Computed values

When orthorhombic Fe2Co3Ni3 [Pmmm, orthorhombic] ((001) in-plane biaxial strain of +4.5%, no out-of-plane cell relaxation) is calculated with PBEsol, the computed band gap is 0.00 eV. We ran PBEsol on hexagonal Mg2In2O5 [P63/mmc, hexagonal] (biaxial ε∥ = +1%, (11-20) plane) and found that its computed band gap is 1.29 eV. We ran B3PW91 on SrO [P63/mmc] and found that its computed band gap is 4.86 eV. Experiment gives SrO (rocksalt, Fm-3m) a band gap of 6.1 eV (powder, O K-edge XES and XAS). We ran PBE on tetragonal Mg3ZnO4 [P4/mmm, tetragonal] and found that its computed band gap is 2.45 eV. When orthorhombic W3MoSe6Te2 [Pmm2, orthorhombic] (under uniaxial strain of +2% in the [001] direction) is calculated with HSE06@PBE, the computed band gap is 1.14 eV. We ran LDA on zinc-blende GaBi [F-43m] (at 1 GPa) and found that its computed band gap is 0.00 eV. When a sheet of WPI (on the lattice of WPBr) is calculated with HSE06 (remark: doubtful: the step to a band edge, which was taken from another method's bands, may not hold here), the computed band gap is 0.50 eV. When rhombohedral Al2TeSe [R3m, rhombohedral] is calculated with r²SCAN+D3(BJ), the computed band gap is 1.29 eV. We ran PBE+D3(BJ) on γ-InSe [R3m] (+0.75% uniaxial strain along [11-20]) and found that its computed band gap is 0.25 eV. Experiment gives unstrained InSe (R3m) a band gap of 1.26 eV (300 K, Photoluminescence). When monoclinic Cu2Ag5In3 [Pm, monoclinic] (biaxial ε∥ = -1.5%, (001) plane) is calculated with r²SCAN, the computed band gap is 0.00 eV. When In2PAs [Pm] (Pm order with 44% unlike pairs) is calculated with TPSS, the computed band gap is 0.25 eV. We ran LDA on Hg2ZnTe3 [C2] (+0.5% uniaxial strain along [001]) and found that its computed band gap is 0.41 eV. We ran HSE06@PBE on Ta2O5 [C2/m] (started as C2) and found that its computed band gap is 3.94 eV. Experiment gives Ta2O5 (phase not stated) a band gap of 4.0 eV (approximate). When Be3B2O6 [P42/mnm] (-3% uniaxial strain along [100], other dimensions held) is calculated with HSE06@PBE, the computed band gap is 9.74 eV. When wurtzite beryllium telluride (biaxial ε∥ = -1.5%, (0001) plane) is calculated with PBEsol, the computed band gap is 1.93 eV. Experimentally, unstrained BeTe (F-43m) has a band gap of 2.8 eV. When rhombohedral InGaS2 [R3m, rhombohedral] (biaxial ε∥ = -1%, (0001) plane) is calculated with HSE06@PBE, the computed band gap is 1.90 eV. We ran HSEsol on β-TaNO [P21/c] and found that its computed band gap is 3.03 eV. As measured, it has a band gap of 2.5 eV (approximate value). When Sb6Al2N7P [Cm] (on the lattice of In6Al2N7P) is calculated with PBE, the computed band gap is 0.00 eV. When monoclinic Sc2GeSiO7 [Cm, monoclinic] is calculated with PBEsol, the computed band gap is 4.51 eV. When monoclinic Al2Te3 (aluminum telluride) [Cc, monoclinic] is calculated with LDA, the computed band gap is 1.08 eV. When Al2Te3 (phase not stated) is measured, the band gap is 2.5 eV. When GeSi3O8 [P3m1] is calculated with LDA, the computed band gap is 5.47 eV. We ran PBE on a sheet of BeSiCSe (lattice parameters set to BeSiCTe values) and found that its computed band gap is 0.88 eV. We ran r²SCAN on orthorhombic CoPt2Si6 [Immm, orthorhombic] (under an applied pressure of 2.5 GPa) and found that its computed band gap is 0.00 eV. We ran LDA on KAg2PS4 [I-42m] (at 6 GPa) and found that its computed band gap is 0.82 eV. As measured, KAg2PS4 (I-42m) at ambient pressure has a band gap of 2.92 eV (powder, optical absorption edge). We ran PBE+D3(BJ) on hexagonal CuH (copper hydride) [P63mc, hexagonal] and found that its computed band gap is 0.62 eV. We ran PBE on cubic Co3NiSi8 [Pm-3m, cubic] (under an applied pressure of 8 GPa) and found that its computed band gap is 0.00 eV. We ran HSE06 on trigonal TiSiC2 [P3m1, trigonal] (biaxial ε∥ = -1%, (0001) plane) and found that its computed band gap is 1.81 eV. When orthorhombic BiTaF8 [Cmmm, orthorhombic] is calculated with r²SCAN+rVV10, the computed band gap is 3.43 eV. When MgCd2ZnS4 [P3m1] (+1% uniaxial strain along [1-100]) is calculated with HSE06@PBE, the computed band gap is 2.45 eV. We ran WC on hexagonal BaVSe3 [P63/mmc, hexagonal] (ferromagnetic (0001) sheets with alternating magnetization) and found that its computed band gap is 0.00 eV. We ran HSE03 on monoclinic SnSi5 [P21/m, monoclinic] (biaxial ε∥ = +2%, (001) plane) and found that its computed band gap is 0.73 eV. We ran HSE06 on tetragonal TiO2 (titanium dioxide) [P42/nmc, tetragonal] and found that its computed band gap is 3.91 eV. When TiO2 (phase not stated) is measured, the band gap is 3.2 eV (bulk).